{"formula": "HgZnSSe", "sg": "P3m1", "xc": "PBEsol", "remark": "without LO-TO splitting", "maximum zone-center phonon frequency (no LO-TO splitting) [cm^-1]": 273}
{"formula": "ScCrH2", "sg": "Pmmm", "xc": "PET-OMat-S (machine-learned potential)", "remark": "without LO-TO splitting", "maximum zone-center phonon frequency (no LO-TO splitting) [cm^-1]": 1442}
{"formula": "ZrCoBi", "sg": "F-43m", "xc": "PET-OMat-S (machine-learned potential)", "remark": "without LO-TO splitting", "maximum zone-center phonon frequency (no LO-TO splitting) [cm^-1]": 211}
{"formula": "mercury(I) bromide", "sg": "I4/mmm", "measured": "highest zone-centre phonon 221 cm⁻¹ (tetragonal, Raman spectroscopy)", "xc": "PBEsol+D3(BJ)", "remark": "doubtful: it relaxed to a cell whose proportions differ from the given one's by over 8%; without LO-TO splitting", "maximum zone-center phonon frequency (no LO-TO splitting) [cm^-1]": 227}
{"formula": "ScInN2", "sg": "P4/nmm", "xc": "PBE", "remark": "without LO-TO splitting", "maximum zone-center phonon frequency (no LO-TO splitting) [cm^-1]": 572}
{"formula": "Ba2LaCu2NbO8", "sg": "P4/mmm", "xc": "MACE-MPA-0 (machine-learned potential)", "remark": "without LO-TO splitting", "maximum zone-center phonon frequency (no LO-TO splitting) [cm^-1]": 604}
{"formula": "hexagonal Li3P", "sg": "P63/mmc", "xc": "MACE-MPA-0+D3(BJ) (machine-learned potential)", "remark": "without LO-TO splitting", "maximum zone-center phonon frequency (no LO-TO splitting) [cm^-1]": 499}
{"formula": "ordered ZnSe0.75S0.25", "sg": "P-43m", "xc": "PET-OMat-S (machine-learned potential)", "remark": "without LO-TO splitting", "maximum zone-center phonon frequency (no LO-TO splitting) [cm^-1]": 268}
{"formula": "ordered Si0.5Ge0.5", "sg": "Pmma", "case": "at a pressure of 3 GPa", "measured": "Si0.5Ge0.5 (diamond-type random alloy, Fd-3m): highest zone-centre phonon 490 cm⁻¹ (film, 300 K, Raman scattering)", "xc": "PBEsol", "remark": "without LO-TO splitting", "maximum zone-center phonon frequency (no LO-TO splitting) [cm^-1]": 500}
{"formula": "marcasite ruthenium diphosphide", "case": "+3% biaxial strain in (100), no Poisson relaxation", "xc": "PBEsol", "remark": "without LO-TO splitting", "maximum zone-center phonon frequency (no LO-TO splitting) [cm^-1]": 470}
{"formula": "GeSi3C3Sn", "sg": "Pmm2", "xc": "PET-MAD-S 1.6 (machine-learned potential)", "remark": "without LO-TO splitting", "maximum zone-center phonon frequency (no LO-TO splitting) [cm^-1]": 802}
{"formula": "PdNi2Sn", "sg": "Fm-3m", "xc": "SevenNet-l3i5 (machine-learned potential)", "remark": "without LO-TO splitting", "maximum zone-center phonon frequency (no LO-TO splitting) [cm^-1]": 200}